{"compound": "HfTa5C6", "space_group": "#164", "method": "PBEsol", "DOS within ~0.4 eV of EF [states/eV per atom]": 0.292}
{"compound": "Ba3SrTi2O8", "space_group": "#38", "method": "PBEsol", "directionally averaged hole effective mass (harmonic mean) [mₑ]": 1.353}
{"compound": "GaLu3O6", "space_group": "#146", "method": "MACE-MPA-0 (machine-learned potential)", "lowest optical phonon frequency at Γ (imaginary shown as negative) [cm-1]": 112.3}
{"compound": "Sc2InAlO6", "space_group": "#146", "system": "under 6 GPa pressure", "method": "HSE03", "calculated Eg [eV]": 5.52}
{"compound": "HfCr2", "space_group": "Fd-3m", "method": "PBE", "cell volume per atom [Å^3/atom]": 14.9}
{"compound": "Zn2SSe", "space_group": "#186", "method": "HSE06", "calculated direct band gap [eV]": 2.730}
{"compound": "K2PdCl4", "space_group": "#139", "method": "PBE", "remark": "doubtful", "DOS within ~0.2 eV of EF [states/eV per atom]": 0.208}
{"compound": "Ba3SrZr2O8", "space_group": "#38", "system": "under uniaxial strain of +3% in the [001] direction, other dimensions fixed", "method": "rigid-ion Morse (force field)", "ΔE vs. the undeformed cell [meV/atom]": 8.007, "uniaxial stress σ (positive in tension) [GPa]": 4.781}
{"compound": "SnHfO4", "space_group": "I41/a", "method": "PBEsol", "lowest optical phonon frequency at Γ (imaginary shown as negative) [cm-1]": -56.74, "direction-averaged optical dielectric constant": 5.077, "long-wavelength index of refraction (isotropic average)": 2.253, "extraordinary minus ordinary refractive index": -0.098}
{"compound": "BaCdBiF", "space_group": "#129", "method": "PBEsol", "cell volume per atom [Å^3/atom]": 25.8}
{"compound": "CaIn2SbP", "space_group": "#186", "method": "SevenNet-0 (machine-learned potential)", "single-crystal elastic constant C44 [GPa]": 11.60}
{"compound": "ScGaN2", "space_group": "#156", "system": "[11-20], [0001] shear strain component = +5.4%", "method": "PBEsol", "electron effective mass [mₑ]": 0.26}
{"compound": "CoPtSi4", "space_group": "R-3m", "method": "PET-OMat-S (machine-learned potential)", "cell volume per atom [Å^3/atom]": 14.5}
{"compound": "NaAgTe", "space_group": "#62", "system": "under 8 GPa pressure", "method": "PET-OMat-S+D3(BJ) (machine-learned potential)", "cell volume per atom [Å^3/atom]": 20.8}
{"compound": "α-GaPO4", "method": "PBE", "unit cell dimension a [angstrom]": 5.010, "c [angstrom]": 11.26, "volumetric mass density [g cm⁻³]": 3.353, "average nearest-neighbour interatomic distance [angstrom]": 1.596, "minimum distance from Ga to its nearest neighbors [angstrom]": 1.840, "largest Ga–ligand distance in the first coordination shell [angstrom]": 1.848, "observed": "a = 4.899, c = 11.034 Å (low-quartz), density = 3.57 g/cm³ (α-quartz homeotype, single crystal, 298 K)"}
{"compound": "IrCuAl", "space_group": "#156", "system": "under 9 GPa pressure", "method": "r²SCAN", "cell volume per atom [Å^3/atom]": 13.0}
{"compound": "CeB6", "space_group": "#221", "system": "under uniaxial strain of +1% in the [111] direction, other dimensions fixed", "method": "PBE", "lowest optical phonon frequency at Γ (imaginary shown as negative) [cm-1]": 161.6}
{"compound": "rhombohedral Al4C3", "space_group": "R-3m", "method": "HSE06", "calculated direct band gap [eV]": 2.898}
{"compound": "Rb2LiMoF6", "space_group": "Fm-3m", "method": "r²SCAN", "magnetic moment [μ_B/atom]": 0.30}
{"compound": "MnPtS2", "space_group": "#12", "method": "PET-OMat-S (machine-learned potential)", "cell volume per atom [Å^3/atom]": 18.1}
{"compound": "NaInF4", "space_group": "#166", "method": "PBE", "calculated Eg [eV]": 3.96}
{"compound": "SiGe", "space_group": "#186", "system": "ε_biax = -1.5% in the (11-20) plane", "method": "PBEsol", "cell volume per atom [Å^3/atom]": 21.0}
{"compound": "alpha-CuInSe2", "system": "under uniaxial strain of -3% in the [001] direction, other dimensions fixed", "method": "MACE-MPA-0+D3(BJ) (machine-learned potential)", "remark": "without LO-TO splitting", "highest Γ-point phonon frequency [cm-1]": 226, "observed": "unstrained CuInSe2 (I-42d): highest zone-centre phonon = 212 cm⁻¹ (unpolarised far-infrared reflectivity)"}
{"compound": "Li2TaNbO6", "space_group": "#83", "method": "PW91", "remark": "doubtful", "directionally averaged hole effective mass (harmonic mean) [mₑ]": 1.862}